{"compound": "RbKCd2As2", "space_group": "P4mm", "system": "neutral Rb-on-K antisite, 24-atom cell", "method": "LC-ωPBE", "computed largest energy gap near the Fermi level [eV]": 4.893, "computed HOMO-LUMO energy gap ΔEHL [eV]": 4.893}
{"compound": "Pd2Si", "space_group": "P31m", "method": "TASK", "N(E) within ~0.4 eV of EF [states/eV per atom]": 0.186}
{"compound": "TaMo6", "space_group": "No. 148", "method": "DFT-HSE06", "remark": "doubtful: it includes the strain energy of another functional's geometry", "E_f [eV per atom]": -0.06}
{"compound": "Hf2Pt9Pd", "space_group": "No. 123", "system": "neutral C at an interstitial site, 24-atom cell, chemical potentials of the pure elements", "method": "DFT-PBEsol", "remark": "doubtful", "E_form [eV]": 1.07}
{"compound": "LiBa2CuP2", "space_group": "No. 187", "method": "r2SCAN+D3(BJ)", "hole effective mass (harmonic mean over directions) [m_e]": 0.228}
{"compound": "Fe3Co3Pt2", "space_group": "No. 69", "method": "DFT-r2SCAN", "remark": "doubtful: it relaxed to a cell whose proportions differ from the given one's by over 8%", "N(E) within ~0.4 eV of EF [states/eV per atom]": 0.668, "spin polarization ratio near the Fermi energy [%]": -63.79, "polycrystalline shear modulus in the Voigt-Reuss-Hill approximation [GPa]": 72.00, "VRH Young's modulus [GPa]": 192.2, "maximum atom-resolved spin moment [μB]": 3.221, "Voigt-Reuss-Hill Poisson ratio ν_VRH": 0.335}
{"compound": "(100) WMo2O6 surface", "space_group": "No. 136", "system": "9.8 Å slab", "method": "PBEsol+DMFT", "maximum dynamically screened moment of a d shell in the paramagnetic state [μB]": 0.447, "largest instantaneous d-shell magnetic moment [μB]": 1.713, "quasiparticle mass enhancement 1/Z": 1.330}
{"compound": "PdAuCu4Al6", "space_group": "No. 139", "method": "DFT-PBEsol", "remark": "doubtful", "N(E) within ~0.4 eV of EF [states/eV per atom]": 0.238}
{"compound": "filled skutterudite BaRu4Sb12", "system": "Mn atom occupying a Ru lattice site, substituted fraction x = 1/8", "method": "DFT-r2SCAN", "lattice parameter a [angstrom]": 9.399, "average distance from the dopant site to its 6 nearest neighbors [angstrom]": 2.726, "volume change per atom [%]": 0.671}
{"compound": "PbRuO3", "space_group": "No. 186", "method": "DFT-PBEsol", "E_f [eV per atom]": -1.04}
{"compound": "NaBaIrH6", "space_group": "No. 216", "system": "Ni atom occupying an Ir lattice site, substituted fraction x = 1/4", "method": "DFT-r2SCAN", "total spin moment per cell [μB]": 1, "maximum atom-resolved spin moment [μB]": 0.408}
{"compound": "Ag2BiO3", "space_group": "No. 7", "lab value": "Ag2BiO3 (Pnn2): optical gap = 1.25 eV (roughly, at an unstated temperature, by spectroscopic ellipsometry, on a polycrystal)", "method": "r2SCANh", "computed band gap [eV]": 1.75}
{"compound": "Pt5Se7Te3", "space_group": "No. 8", "system": "neutral Te-on-Se antisite (site 3 of 7), supercell of 45 atoms", "method": "DFT-r2SCAN", "N(E) within ~0.4 eV of EF [states/eV per atom]": 0.299}
{"compound": "TiTaW2Co12", "space_group": "No. 38", "method": "EV93", "N(E) within ~0.4 eV of EF [states/eV per atom]": 0.926}
{"compound": "(001) Ru2Ni surface", "space_group": "No. 63", "system": "6.3 Å slab", "method": "DFT-HSE06", "computed band gap [eV]": 0.00}
{"compound": "(100) YNi2Al2 surface", "space_group": "No. 139", "system": "3.9 Å slab", "method": "DFT-r2SCAN", "E_surf [J/m²]": 1.71}
{"compound": "Ta6Mo2W3Co", "space_group": "No. 71", "method": "HSE12", "computed band gap [eV]": 0.00}
{"compound": "Ba3SrLa2O6", "space_group": "No. 5", "method": "DFT-r2SCAN", "average distance between Ba and its 6 nearest neighbours [angstrom]": 2.764, "average distance between Sr and its 6 nearest neighbours [angstrom]": 2.631}
{"compound": "InAl3P2Sb2", "space_group": "No. 156", "method": "r2SCAN+D3(BJ)+SOC", "conduction-band effective mass [m_e]": 0.23}
{"compound": "In3AlN4", "space_group": "No. 7", "method": "DFT-r2SCAN", "lattice parameter a [angstrom]": 5.549, "b-axis lattice constant [angstrom]": 6.885, "unit cell dimension c [angstrom]": 5.912}
{"compound": "Nb8Pd", "space_group": "No. 139", "system": "neutral H at an interstitial site, supercell of 27 atoms", "method": "DFT-PBEsol", "N(E) within ~0.4 eV of EF [states/eV per atom]": 0.848}
{"compound": "TiNbVIr", "system": "(110) film, about 13 Å thick", "method": "DFT-HSE06", "computed band gap [eV]": 0.00}
{"compound": "Sr4Mg3Al", "space_group": "P4/mmm", "system": "neutral Mg vacancy (14-fold site), 32-atom cell", "method": "DFT-r2SCAN", "mean outward displacement of first-shell atoms from the defect site [angstrom]": 0.003, "maximum host-atom displacement Δr_max [angstrom]": 0.181}
{"compound": "Z-phase NbCrN", "method": "MS1", "N(E) within ~0.2 eV of EF [states/eV per atom]": 0.374}
{"compound": "Zn4S3Te", "space_group": "No. 115", "method": "DFT-HSE06", "computed largest energy gap near the Fermi level [eV]": 2.126, "computed HOMO-LUMO energy gap ΔEHL [eV]": 2.126}
{"compound": "Mg3Cd3Zn2Se8", "space_group": "No. 81", "system": "Sb atom occupying a Cd lattice site (site 2 of 2), substituted fraction x = 1/6", "method": "DFT-r2SCAN", "remark": "doubtful: the moment doesn't fit the electron count, so bands are partly filled on this k-mesh", "total spin moment per cell [μB]": 0.704, "maximum atom-resolved spin moment [μB]": 0.259}
{"compound": "Y2CdMgAs2O2", "space_group": "P-4m2", "method": "DFT-HSE06", "conduction-band effective mass [m_e]": 1.13}
{"compound": "Co4Al13", "space_group": "No. 58", "method": "DFT-PBEsol", "bulk modulus B [GPa]": 128}
{"compound": "zircon-type ScVO4", "system": "Na atom occupying a vanadium lattice site, substituted fraction x = 1/8", "lab value": "undoped ScVO4 (I41/amd): optical gap = 3.49 eV (77 K, lowest band of the luminescence excitation spectrum)", "method": "DFT-HSE06", "computed largest energy gap near the Fermi level [eV]": 2.499, "computed HOMO-LUMO energy gap ΔEHL [eV]": 2.499, "total spin moment per cell [μB]": 4, "maximum atom-resolved spin moment [μB]": 0.765}
{"compound": "NdSF", "space_group": "P4/nmm", "system": "(001) surface, 20.4 Å film", "method": "DFT-PBEsol", "electron affinity (EA) [eV]": 5.52}
{"compound": "2H-WTe2", "space_group": "No. 194", "system": "Ge atom occupying a W lattice site, substituted fraction x = 1/8", "method": "DFT-HSE06", "remark": "doubtful", "total spin moment per cell [μB]": 0.500, "maximum atom-resolved spin moment [μB]": 0.170}
{"compound": "CaMg2Cu2", "system": "(010) film, about 9 Å thick (on the ordered crystal's own axes)", "method": "DFT-HSE06", "work function Φ [eV]": 3.33}